Simulation summary

GGA-PBEsol run on tetragonal zirconium silicate in I41/amd, (110)-oriented surface, slab thickness = 9.4 Å finished: calculated electronic band gap = 4.28 eV [lab value: bulk ZrSiO4 (I41/amd): band gap = 7.1 eV (estimate from synchrotron-excited luminescence spectra)]
GGA-PBE run on cubic lithium iodide in Fm-3m, (110)-oriented surface, slab thickness = 10.6 Å finished: calculated electronic band gap = 3.59 eV [lab value: bulk LiI (Fm-3m): optical gap = 5.94 eV (lowest exciton peak)]
HSEsol run on trigonal Zn2SeTe in P3m1, (11-20)-oriented surface, slab thickness = 10.3 Å finished: calculated electronic band gap = 2.55 eV [lab value: bulk ZnSe0.5Te0.5 (alloy, F-43m): band gap = 2.3 eV]
HSE06 hybrid DFT run on monoclinic Pb5Se4Te in C2/m finished: calculated electronic band gap = 0.78 eV
HSE06 hybrid DFT run on tetragonal ceria in I41/amd, (100)-oriented surface, slab thickness = 8.5 Å finished: calculated electronic band gap = 3.50 eV [lab value: bulk CeO2 (fluorite, Fm-3m): band gap = 3.23 eV (diffuse reflectance)]
GGA-PBEsol run on trigonal AlBN2 in P3m1, (11-20)-oriented surface, slab thickness = 7.1 Å finished: calculated electronic band gap = 2.47 eV
GGA-PBEsol run on zinc-blende cadmium sulfide finished: calculated electronic band gap = 0.87 eV [lab value: band gap = 2.5 eV (β, zincblende)]
HSE06 hybrid DFT run on monoclinic H4FeMnO4 in P2/m (remark: not the ground state) finished: calculated electronic band gap = 2.48 eV
r2SCAN meta-GGA run on rhombohedral Cd2Zn3S4Se in R3m finished: calculated electronic band gap = 1.81 eV
GGA-PBEsol run on orthorhombic SnSi2CGe2 in Imm2, (010)-oriented surface, slab thickness = 3.8 Å finished: calculated electronic band gap = 0.00 eV
GGA-PBEsol run on monoclinic Nb2AsP in Pc, (010)-oriented surface, slab thickness = 14.3 Å (remark: doubtful: the gap is so narrow that the bands may be crossed or inverted) finished: calculated electronic band gap = 0.03 eV
DFT-LDA run on hexagonal scandium gallium carbide (ScGa3C3) in P-6m2, (11-20)-oriented surface, slab thickness = 5.1 Å finished: calculated electronic band gap = 0.00 eV
HSE06@PBE run on hexagonal cesium lutetium sulfide (CsLuS2) in P63/mmc, (11-20)-oriented surface, slab thickness = 3.9 Å finished: calculated electronic band gap = 4.03 eV
HSE06@PBE run on monoclinic tungsten molybdenum sulfide (WMoS4) in C2/m, 2D sheet, 1 layer thick finished: calculated electronic band gap = 2.37 eV [lab value: WMoS4 (alloy, P63/mmc): band gap = 2.2 eV (1 layer, 300 K, scanning tunnelling spectroscopy)]
r2SCAN+D3(BJ) run on orthorhombic GeSiO4 in Cmmm, (010)-oriented surface, slab thickness = 12.2 Å finished: calculated electronic band gap = 3.19 eV
GW (G0W0@PBE) run on monoclinic TiSiN2O in Cc finished: calculated electronic band gap = 4.35 eV
GGA-PBEsol run on RuRh2CoAl4 in P4mm, (110) surface, 8.3 Å film finished: calculated electronic band gap = 0.00 eV
DFT-LDA run on zinc-blende SiGe finished: calculated electronic band gap = 0.62 eV [lab value: Si0.5Ge0.5 (alloy, amorphous): optical gap = 1.43 eV (film, hydrogenated a-Si,Ge:H, about 50 at.% Ge, magnetron sputtered, Tauc plot)]
HSE06 hybrid DFT run on orthorhombic SnGeO4 in Pmn21, (100)-oriented surface, slab thickness = 9.3 Å finished: calculated electronic band gap = 1.88 eV
HSE06@PBE run on beta-gallium(II) sulfide in P63/mmc, 2D sheet, 2L finished: calculated electronic band gap = 2.82 eV [lab value: GaS (hexagonal layered, P63/mmc): optical gap = 3.02 eV (few layers, film, 2 layers, UV-visible absorption spectroscopy)]
PBE+D3(BJ) run on rhombohedral MoSeTe in R3m, 2D sheet, 2L finished: calculated electronic band gap = 0.71 eV
HSE06 hybrid DFT run on orthorhombic KNaAlGaTe4 in I222 finished: calculated electronic band gap = 1.53 eV
GGA-PBEsol run on monoclinic hafnium zirconium sulfide (Hf2ZrS6) in C2/m, 2D sheet, 2L finished: calculated electronic band gap = 0.99 eV
HSEsol run on trigonal SrGeTeS6 in P312, (11-20)-oriented surface, slab thickness = 12.7 Å (remark: doubtful: the cells may differ in a second way, such as a distortion that only some of them made, so their differences needn't come from the stated change) finished: calculated electronic band gap = 2.43 eV